Calculated properties

Calculations on Cl substituting for S in a sheet of MoSSe (under +1% of biaxial strain in its plane, 1 in 12) with GFN1-xTB (tight binding) yield a calculated largest gap near E_F of 1.371 eV and a calculated energy gap between occupied and unoccupied states of 0.000 eV. With WC, we obtain for aluminum incorporated on the silicon sublattice (site 3 of 5) in GeSi5 in P2/m (1 out of 20) a calculated largest gap near E_F of 0.323 eV and a calculated energy gap between occupied and unoccupied states of 0.000 eV. With PBEsol, we obtain for the neutral lithium vacancy in alpha-lithia (24 atoms per supercell) a calculated largest gap near E_F of 5.299 eV and a calculated energy gap between occupied and unoccupied states of 0.000 eV. When undoped Li2O (Fm-3m) is measured, the band gap is 8.0 eV (single crystal). Calculations on Au substituting for Zn in ZnO in F-43m (1 in 16) with PBE yield a calculated largest gap near E_F of 0.409 eV and a calculated energy gap between occupied and unoccupied states of 0.000 eV. Measurements on undoped ZnO (zinc blende, F-43m) find a band gap of 3.27 eV. With PBE+D3(BJ), we obtain for phosphorus incorporated on the sulfur sublattice (site 2 of 6) in HgZnS2 in P3m1 (1 out of 18) a calculated largest gap near E_F of 0.259 eV and a calculated energy gap between occupied and unoccupied states of 0.000 eV. Calculations on nitrogen incorporated on the oxygen sublattice (site 3 of 3) in Ta2O5 (tantalum(V) oxide) in Cmmm (1 out of 20) with HSE06@PBE (remark: doubtful) yield a calculated largest gap near E_F of 2.482 eV. In the lab, undoped Ta2O5 (Amm2) shows a band gap of 4.0 eV (powder, diffuse reflectance). With LDA, we obtain for antimony on a lattice site in diamond cubic silicon (3.12% Sb-doped) a calculated largest gap near E_F of 0.391 eV and a calculated energy gap between occupied and unoccupied states of 0.000 eV. When undoped Si (Fd-3m) is measured, the band gap is 1.1 eV (bulk). With PBE+D3(BJ), we obtain for Te11Se in P1 a calculated largest gap near E_F of 0.430 eV and a calculated energy gap between occupied and unoccupied states of 0.430 eV. Calculations on aluminum incorporated on the zinc sublattice in Mg2ZnO3 in P2/m (1 out of 8) with PBE+D3(BJ) yield a calculated largest gap near E_F of 2.600 eV and a calculated energy gap between occupied and unoccupied states of 0.000 eV. Calculations on o-hafnium dioxide in Pca21 with GW (G₀W₀@PBE) yield a calculated largest gap near E_F of 5.932 eV and a calculated energy gap between occupied and unoccupied states of 5.932 eV. Measurements on HfO2 (amorphous) find a band gap of 5.7 eV (electron energy loss spectroscopy). Calculations on Pb2ZrTiO6 (PZT 50/50) in I4mm with HSE06 yield a calculated largest gap near E_F of 3.413 eV and a calculated energy gap between occupied and unoccupied states of 3.413 eV. Calculations on a neutral O interstitial in CdIn2Se4 in P-42m (28-atom cell) with RPBE yield a calculated largest gap near E_F of 0.981 eV and a calculated energy gap between occupied and unoccupied states of 0.981 eV. When undoped CdIn2Se4 (P-42m) is measured, the band gap is 1.55 eV (photocurrent spectral response in a photoelectrochemical cell). Calculations on bismuth incorporated on the selenium sublattice (site 1 of 2) in WSeS (tungsten sulfoselenide) in P-1 (1 out of 8) with rev-vdW-DF2 (remark: doubtful: the moment doesn't fit the electron count, so bands are partly filled on this k-mesh) yield a calculated largest gap near E_F of 0.653 eV and a calculated energy gap between occupied and unoccupied states of 0.000 eV. When WSeS (P3m1) is measured, the optical gap is 1.84 eV (film, 1 layer, photoluminescence band centre). With RPBE, we obtain for a neutral Li interstitial in BaPt2S3 in P41212 (24-atom cell) a calculated largest gap near E_F of 1.052 eV and a calculated energy gap between occupied and unoccupied states of 0.000 eV. With LAK, we obtain for the neutral cadmium vacancy in perovskite cesium cadmium fluoride (35 atoms per supercell) a calculated largest gap near E_F of 4.516 eV and a calculated energy gap between occupied and unoccupied states of 0.000 eV. Calculations on the neutral nitrogen vacancy (site 2 of 4) in Ge3Si3N8 in C2 (28 atoms per supercell) with PBE+D3(BJ) yield a calculated largest gap near E_F of 0.796 eV and a calculated energy gap between occupied and unoccupied states of 0.000 eV. Calculations on WO3 in P4/nmm with HSE06 yield a calculated largest gap near E_F of 1.735 eV and a calculated energy gap between occupied and unoccupied states of 1.735 eV. In experiments on WO3 (phase not stated), the band gap is 2.7 eV (indirect, approximate). Calculations on the neutral oxygen vacancy (next to 3 Sn) in Sn3SiO8 in Cmmm (24 atoms per supercell) with HSE06@PBE yield a calculated largest gap near E_F of 2.348 eV and a calculated energy gap between occupied and unoccupied states of 2.348 eV. With PBE+rVV10L, we obtain for HfSnSe4 in P-3m1 a calculated largest gap near E_F of 0.235 eV and a calculated energy gap between occupied and unoccupied states of 0.235 eV. With PBE, we obtain for Bi substituting for Sn in a sheet of SnSe2 (14.3% Bi) (remark: doubtful: the moment doesn't fit the electron count, so bands are partly filled on this k-mesh) a calculated largest gap near E_F of 0.832 eV and a calculated energy gap between occupied and unoccupied states of 0.000 eV. Calculations on neutral antisite aluminum on the indium sublattice (site 1 of 2) in In2GaAl2N5 in R3m (30 atoms per supercell) with HSE06@PBE yield a calculated largest gap near E_F of 1.915 eV and a calculated energy gap between occupied and unoccupied states of 1.915 eV. Calculations on copper incorporated on the magnesium sublattice in periclase (magnesia) (1 out of 16) with PBEsol yield a calculated largest gap near E_F of 2.958 eV and a calculated energy gap between occupied and unoccupied states of 0.000 eV. As measured, undoped MgO (magnesia, Fm-3m) has a band gap of 7.8 eV. Calculations on a neutral O interstitial in HfGeO4 in Cmmm (24-atom cell) with HSE06@PBE yield a calculated largest gap near E_F of 3.852 eV and a calculated energy gap between occupied and unoccupied states of 3.852 eV. Calculations on SiO2 in Pna21 with PBE yield a calculated largest gap near E_F of 5.620 eV and a calculated energy gap between occupied and unoccupied states of 5.620 eV. Experiment gives SiO2 (phase not stated) a band gap of 8.8 eV.